DFT results

According to HSE06 hybrid DFT, AlAsO3 (space group Pnma, #62) has a computed bandgap energy of 4.89 eV.
At the HSE06 with spin-orbit coupling level, AgInSiS4 (space group I-4, #82) shows a computed bandgap energy of 2.90 eV.
According to r2SCAN meta-GGA, U2N2Se (space group P-3m1, #164) has a computed bandgap energy of 0.00 eV.
At the r2SCAN+U+rVV10 level, NH4MgPO4·H2O (space group Pc, #7) (spin polarization neglected) shows a computed bandgap energy of 5.71 eV.
At the r2SCAN meta-GGA level, AgIn5S8 (space group F-43m, #216) shows a computed bandgap energy of 0.45 eV. Experimentally, AgIn5S8 (alloy, Fd-3m) has a band gap of 1.79 eV (300 K, optical absorption edge).
According to HSE06 hybrid DFT, La2MgTiO6 (space group P21/c, #14) has a computed bandgap energy of 4.94 eV.
At the r2SCAN+rVV10 level, NaCd2InTe4 (space group I-42m) shows a computed bandgap energy of 1.38 eV.
At the HSE06 hybrid DFT level, Ba2NbO3N (space group Pnma, #62) shows a computed bandgap energy of 4.16 eV.
According to HSE06 hybrid DFT, Cu2C3N6H6Br2 (space group P21/m, #11) has a computed bandgap energy of 4.07 eV.
According to HSE06 hybrid DFT, AgMg2GaTe4 (space group I-4, #82) has a computed bandgap energy of 1.97 eV.
At the r2SCAN meta-GGA level, TiPtAl (space group P63/mmc, #194) shows a computed bandgap energy of 0.00 eV.
At the r2SCAN meta-GGA level, CaCdGe (space group P-62m, #189) shows a computed bandgap energy of 0.00 eV.
According to HSE06 with spin-orbit coupling, ordered MgSn0.5Si0.5As2 (space group I-4, #82) has a computed bandgap energy of 1.82 eV.
At the HSE06 hybrid DFT level, Cs2LiVO4 (space group Cmc21, #36) shows a computed bandgap energy of 5.64 eV. Experimentally, Cs2LiVO4 (Cmc21) has a band gap of 3.7 eV (orthorhombic Cmc21, powder, UV-vis-NIR diffuse reflectance).
According to HSE06 hybrid DFT, Be3N2 (space group P63/mmc, #194) has a computed bandgap energy of 4.64 eV. In experiments on Be3N2 (Ia-3), the band gap is 3.8 eV (film, ellipsometry).
According to HSE06 hybrid DFT, RaLa2Sc2O7 (space group P42/mnm) has a computed bandgap energy of 5.21 eV.